BEEF-vdW gives AuNiIn in F-43m a density of states within about 0.2 eV of the Fermi level of 0.715 states/eV per atom, a mean Fermi velocity of 5.907 10⁵ m/s, an elastic constant C11 of 68.26 GPa, an elastic constant C12 of 86.66 GPa and an elastic constant C44 of -18.60 GPa. TM gives ZrAgIn2 in P4/mmm a volume of 20 Å³/atom. PET-MAD-S 1.6 (machine-learned potential) predicts that tetragonal Sc2Rh4CuPtB2 in I4/mmm has a bulk modulus of 185 GPa. PBEsol+DMFT predicts that cubic HfRuIrTl in F-43m (in the unit cell of HfRuIrAl) has a largest lasting moment of a d shell in the paramagnet of 0.050 μB, a largest instantaneous moment of a d shell of 1.417 μB and a mass enhancement of the quasiparticles of 1.086. HSE06+D3(BJ) gives monoclinic Sn7GeAs8Se8 in P2 a calculated band gap of 2.0 eV. DSH gives LiIrSe2 in P-3m1 a calculated smallest direct gap of 1.846 eV. PET-OMat-S (machine-learned potential) predicts that BaAs in P-62m has a volume of 37 Å³/atom. DFT-PBEsol gives Al2SSe2 in Cc (+2% biaxial strain in the (010) plane, other dimensions held) a calculated band gap of 2.4 eV. PET-OMat-S (machine-learned potential) predicts that CdSn2Te2Se in C2 has a lowest optical phonon at the zone centre (negative if imaginary) of -46.23 cm⁻¹. DFT-PBEsol predicts that orthorhombic SbNbO4 in Cmc21 has a highest zone-centre vibration of the computed cell of 873.1 cm⁻¹. r²SCAN+D3(BJ) gives orthorhombic Ga3AlP3Sb in Amm2 a volume of 22 Å³/atom. HISS predicts that V2NbMoSi4 in Pmm2 has a density of states within about 0.2 eV of the Fermi level of 0.328 states/eV per atom. DFT-PBEsol gives CsKS in R-3m a volume of 38 Å³/atom. DFT (LDA) predicts that tetragonal Al3W2V in P4/mmm (in the unit cell of Ta3W2V) has a net magnetic moment of 0.2 μB/atom. DFT (r2SCAN) gives trigonal Ge2SnS2Se in P3m1 (remark: doubtful: it relaxed to a cell whose proportions differ from the given one's by over 8%) a mean electron effective mass of 0.23 m_e. hybrid DFT (HSE06) predicts that RhCo7 in Fm-3m has a calculated band gap of 0.0 eV. HSE06+BSE predicts that tetragonal CsLi2TaS4 in I-42m has a binding energy of the lowest direct exciton of 1.185 eV and an energy of the lowest bright exciton of 2.312 eV. rVV10 gives ScBrI2 in C2/m (remark: without LO-TO splitting) a highest zone-center phonon frequency of 250 cm-1. r²SCAN+SOC gives trigonal ScHf3O2S2 in P3m1 (in the unit cell of ScHf3C2S2) a density of states within about 0.2 eV of the Fermi level of 0.702 states/eV per atom. DFT (LDA) predicts that monoclinic K2CaZnSTe2 in Cm has a mean electron effective mass of 0.24 m_e. DFT-PBEsol predicts that orthorhombic Sb2S5 in Fdd2 has a mean electron effective mass of 0.96 m_e. DFT-PBEsol predicts that tetragonal NiAgTe in P4/nmm has a density of states within about 0.2 eV of the Fermi level of 0.530 states/eV per atom, a shear modulus (Hill average) of 20.92 GPa, a Young's modulus (Hill average) of 58.57 GPa, an elastic constant C11 of 139.4 GPa, an elastic constant C12 of 71.46 GPa and an elastic constant C13 of 73.31 GPa. vdW-DF-cx gives AgSn4 in I4/mmm (remark: doubtful) a density of states within about 0.2 eV of the Fermi level of 0.471 states/eV per atom. PET-OMat-S+D3(BJ) (machine-learned potential) predicts that tetragonal Na2GeMoN4 in I-4 (under uniaxial strain of +0.8% in the [001] direction) has an energy relative to the unstrained cell of 0.163 meV/atom and a uniaxial stress, positive in tension of 0.480 GPa. hybrid DFT (HSE06) gives La2RhGa in P4/mmm (remark: doubtful: it includes the strain energy of another functional's geometry) a formation energy of -0.7 eV/atom. PBEsol+D3(BJ) predicts that monoclinic HSbS2 in C2/m (+2.4% isotropic strain within the (010) plane) has an energy relative to the unstrained cell of 4.018 meV/atom and a mean in-plane stress, positive in tension of 1.322 GPa. HISS gives Sc3Co2Zn in P4/mmm a calculated band gap of 0.0 eV. DFT-PBEsol gives tetragonal Ir2RhCu in I-4m2 (in the unit cell of Ir2RhPt) a resistivity from phonons at 300 K (in the basal plane) of 12.10 μΩ cm, a resistivity from phonons at 300 K (along c) of 37.51 μΩ cm, an electron-phonon coupling constant λ of 0.409 and an electrons' mean free path at 300 K of 4.838 nm. DFT (r2SCAN) gives cubic Pd3Hf in Pm-3m a calculated band gap of 0.0 eV. hybrid DFT (HSE06) gives thortveitite-type Sc2Si2O7 (+1.5% isotropic strain within the (100) plane) a volume of 12 Å³/atom. Experiment gives unstrained Sc2Si2O7 (C2/m) a volume of 11.47 Å³/atom (diffraction). DFT (r2SCAN) gives rhombohedral LiHSe in R3m (remark: doubtful: it relaxed to a cell whose proportions differ from the given one's by over 8%) a calculated band gap of 3.5 eV. PET-MAD-S 1.6 (machine-learned potential) predicts that rhombohedral In3Al2P4Sb in R3m has a shear modulus (Hill average) of 30.54 GPa, a Young's modulus (Hill average) of 79.13 GPa, an elastic constant C11 of 106.8 GPa, an elastic constant C12 of 44.26 GPa, an elastic constant C13 of 37.30 GPa and an elastic constant C33 of 129.8 GPa.